zinc beryllium oxide (ZnBeO2) (I-42d, tetragonal) by HSE06, on the structure from r²SCAN => optical dielectric constant ε_∞ calculated with HSE06 3.41
cesium lithium aluminum chloride (Cs2LiAlCl6) (P-3m1, trigonal) by HSE06, on the structure from r²SCAN+rVV10 => optical dielectric constant ε_∞ calculated with HSE06 2.74
YScO3 (P63cm) by HSE06, on the structure from r²SCAN => optical dielectric constant ε_∞ calculated with HSE06 3.72
PoO2 (polonium dioxide) (Fm-3m, cubic) by HSE06, on the structure from B3LYP => optical dielectric constant ε_∞ calculated with HSE06 7.15
tavorite LiCr(PO4)F by HSE06, on the structure from r²SCAN+rVV10 => optical dielectric constant ε_∞ calculated with HSE06 2.98
K2SiAs2 (Ibam, orthorhombic) by HSE06, on the structure from r²SCAN+rVV10 => optical dielectric constant ε_∞ calculated with HSE06 5.49
BaSc2(SeO3)4 (P-1, triclinic) by HSE06, on the structure from r²SCANh => optical dielectric constant ε_∞ calculated with HSE06 3.14
ilmenite-type ZnSnO3 (R-3) by HSE06, on the structure from r²SCANh => optical dielectric constant ε_∞ calculated with HSE06 3.96
CaLa2CoO6 (P21/c) by HSE06, on the structure from r²SCAN+U => optical dielectric constant ε_∞ calculated with HSE06 5.04
Ca2Si2As3P (C2, monoclinic) by HSE06, on the structure from r²SCANh => optical dielectric constant ε_∞ calculated with HSE06 8.90
Ga5As3Se3 (Pmm2, orthorhombic) by HSE06, on the structure from r²SCAN+rVV10 => optical dielectric constant ε_∞ calculated with HSE06 8.43
Ca5Si2N6 (C2/c) by HSE06, on the structure from r²SCAN => optical dielectric constant ε_∞ calculated with HSE06 4.53
La2NiTiO6 (P21/c) by HSE06, on the structure from r²SCAN+U => optical dielectric constant ε_∞ calculated with HSE06 4.89
CuInP2Se6 (R-3) by HSE06, on the structure from r²SCAN+rVV10 => optical dielectric constant ε_∞ calculated with HSE06 7.52
sodium yttrium fluoride (NaY2F7) (R-3m, rhombohedral) by HSE06, on the structure from r²SCAN => optical dielectric constant ε_∞ calculated with HSE06 2.12
gallium selenide (Ga2Se5) (I4/m, tetragonal) by HSE06, on the structure from r²SCAN+rVV10 => optical dielectric constant ε_∞ calculated with HSE06 9.40
LiBSe2 (I-42d, tetragonal) by HSE06, on the structure from r²SCAN+rVV10 => optical dielectric constant ε_∞ calculated with HSE06 5.69
MnTeO3 (manganese tellurite) (Pnma, orthorhombic) by HSE06, on the structure from r²SCAN+U => optical dielectric constant ε_∞ calculated with HSE06 4.48
CdSiAsP (I212121) by HSE06, on the structure from r²SCAN+rVV10 => optical dielectric constant ε_∞ calculated with HSE06 9.71
magnesium scandium oxide (MgSc2O4) (Fd-3m, cubic) by HSE06, on the structure from r²SCAN => optical dielectric constant ε_∞ calculated with HSE06 3.49
pyrochlore Lu2Pt2O7 by HSE06, on the structure from r²SCANh => optical dielectric constant ε_∞ calculated with HSE06 5.66
AgAlTeS (Cc, monoclinic) by HSE06, on the structure from r²SCAN+rVV10 => optical dielectric constant ε_∞ calculated with HSE06 6.22
beta-tin selenide by HSE06, on the structure from r²SCAN+rVV10 => optical dielectric constant ε_∞ calculated with HSE06 20.32 [experiment: SnSe (Pnma): electronic permittivity 18 (single crystal, along b, 295 K, far-infrared reflectance)]
Ca2BiO2(AsO4) (Cmc2_1, orthorhombic) by HSE06, on the structure from r²SCAN => optical dielectric constant ε_∞ calculated with HSE06 3.39
barium calcium titanium oxide (BaCa3Ti4O12) (I4mm, tetragonal) by HSE06, on the structure from r²SCANh => optical dielectric constant ε_∞ calculated with HSE06 4.46
LiMo2O4 (Imma) by HSE06, on the structure from r²SCAN+U => optical dielectric constant ε_∞ calculated with HSE06 6.06
Hg2GeSe4 (I-4, tetragonal) by HSE06, on the structure from r²SCANh => optical dielectric constant ε_∞ calculated with HSE06 8.17
ordered Mg0.25Zn0.75O (Cm, monoclinic) by HSE06, on the structure from r²SCAN => optical dielectric constant ε_∞ calculated with HSE06 3.47
monoclinic indium germanate by HSE06, on the structure from r²SCAN => optical dielectric constant ε_∞ calculated with HSE06 3.41